Computed values

## ZnN6 [C2], +1.6% biaxial strain in the (010) plane
HSE06+BSE results
ground-state direct-exciton binding energy: 2.590 eV
lowest optically allowed excitonic transition energy: 4.151 eV

## Ba3V2O8 [R-3m], -2% biaxial strain in the (0001) plane
G0W0+BSE results
ground-state direct-exciton binding energy: 1.938 eV
lowest optically allowed excitonic transition energy: 4.617 eV
refractive index at 589 nm including excitonic effects: 1.945

## K2NaGeOF5 [I4mm], +0.75% biaxial strain in the (110) plane
G0W0+BSE results
ground-state direct-exciton binding energy: 1.882 eV
lowest optically allowed excitonic transition energy: 5.374 eV
refractive index at 589 nm including excitonic effects: 1.476

## PN2Cl5 [P1], at 1.5 GPa
G0W0+BSE results
ground-state direct-exciton binding energy: 2.614 eV
lowest optically allowed excitonic transition energy: 5.077 eV
refractive index at 589 nm including excitonic effects: 1.659

## cubic NaTaO₃
G0W0+BSE results
ground-state direct-exciton binding energy: 0.371 eV
lowest optically allowed excitonic transition energy: 4.075 eV
refractive index at 589 nm including excitonic effects: 2.296

## scheelite-type BaWO4 [I41/a], -2% biaxial strain in the (100) plane
HSE06+BSE results
ground-state direct-exciton binding energy: 1.972 eV
lowest optically allowed excitonic transition energy: 4.674 eV
refractive index at 589 nm including excitonic effects: 1.932
measured: unstrained BaWO4 (I41/a): refractive index 1.84

## MgC₂ [No. 136], +1.5% biaxial strain in the (110) plane
G0W0+BSE results
ground-state direct-exciton binding energy: 0.522 eV
refractive index at 589 nm including excitonic effects: 2.006

## Ge2H6O2S [Cmcm]
G0W0+BSE results
ground-state direct-exciton binding energy: 1.183 eV
lowest optically allowed excitonic transition energy: 4.629 eV
refractive index at 589 nm including excitonic effects: 1.771